Simulation summary

formula & space group & case & observed & theory & atomic volume [Å³ per atom] \\
\hline
SrInAlSe4 & P4/nbm & - & - & r²SCAN+rVV10 & 28 \\
Co$_7$PdSi$_{16}$ & Fm-3m, no. 225 & - & - & r²SCAN & 13 \\
cadmium metastannate & Pnma, no. 62 & - & - & r²SCAN & 12 \\
Zn$_{16}$TiGe$_8$Si$_7$N$_{32}$ & P1, no. 1 & - & - & r²SCANh & 11 \\
VRuP & Pnma, no. 62 & non-spin-polarized & - & r²SCAN & 13 \\
CaYPt$_4$Si$_4$ & P4mm, no. 99 & - & - & r²SCAN & 17 \\
Li$_2$SrSe$_2$ & P-3m1, no. 164 & - & - & r²SCAN+rVV10 & 23 \\
Ag$_2$CdSiTe$_2$Se$_2$ & C2, no. 5 & - & - & r²SCAN+rVV10 & 28 \\
Cu$_2$InGaSe$_4$ & I-4, no. 82 & - & - & HSE & 24 \\
Zn$_{15}$V$_{16}$SbO$_{48}$ & P1, no. 1 & - & - & r²SCAN+U & 11 \\
malayaite (CaSnSiO$_5$) & - & - & volume = 12.16 Å³/atom (diffraction) & r²SCAN+rVV10 & 12 \\
Hf2NiAl8 & P4/mmm & - & - & r²SCAN & 16 \\
V$_4$Pd$_5$ & Immm, no. 71 & - & - & r²SCAN & 15 \\
Mg2NiScPO3 & P4/nmm & - & - & r²SCAN & 13 \\
BaIn2Ge2 & P-3m1 & - & - & r²SCAN & 29 \\
CdSiN2 & Pna21 & - & - & r²SCAN & 12 \\